First-principles data

KSb (P2_1/c); r²SCAN; energy of formation -0.6 eV/atom; vs observed: formation enthalpy = -82.42 kJ/mol (298.15 K, National Bureau of Standards selected value)
chalcopyrite copper aluminium disulphide; rVV10; energy of formation -0.9 eV/atom
D022 TaAl3 (I4/mmm); r2SCAN+rVV10; energy of formation -0.4 eV/atom; vs observed: formation enthalpy = -26.1 kcal/mol, or -0.283 eV/atom (298 K)
VAu2 (Cmcm); DFT-LDA; energy of formation 0.0 eV/atom
Cs2Ba3(P2O7)2 (P212121); vdW-DF2; energy of formation -2.8 eV/atom
TiRh3 (Pm-3m); HSE; energy of formation -0.8 eV/atom
β-yttrium(III) fluoride; vdW-DF3-opt2; energy of formation -4.3 eV/atom; vs observed: formation enthalpy = -1718.8 kJ/mol (298 K)
CeMoO4Cl (Pc); r2SCAN+D4; energy of formation -2.8 eV/atom
AuCu3-type LuPt3; r2SCAN+rVV10, corrected for spin-orbit coupling; energy of formation -1.1 eV/atom
antifluorite Mg2Sn (Fm-3m); vdW-DF3-opt2; energy of formation -0.2 eV/atom; vs observed: formation enthalpy = -76.57 kJ/mol
TlAsSe2 (P21/c); rVV10; energy of formation -0.2 eV/atom
MoI2 (molybdenum(II) iodide) (Cmce); LAK; energy of formation -0.5 eV/atom; vs observed: formation enthalpy = -105 kJ/mol
Rb3Nb2AsSe11 (Cc); rev-vdW-DF2; energy of formation -0.7 eV/atom
rhombohedral CsGeBr3 (R3m); vdW-DF2; energy of formation -1.2 eV/atom
T′-neodymium copper oxide (I4/mmm); LAK; energy of formation -2.9 eV/atom
Ga4SnSe7 (Pc); RPBE; energy of formation -0.6 eV/atom